DFT results

NaCaSb (space group F-43m) / HISS / calculated HISS band gap: 2.37 eV / calculated HISS minimum direct gap minus fundamental gap: 0.38 eV
BaS2 (space group C2/c) / DFT-r2SCAN / atomic volume: 29.8 Å3/atom; vs expt.: volume 29.04 Å³/atom (diffraction)
PaPtGe (space group Imm2) / DFT-r2SCAN / E_f: -0.96 eV atom⁻¹
GdCuAl (space group P-62m) / DFT-r2SCAN / bulk modulus B_0: 85 GPa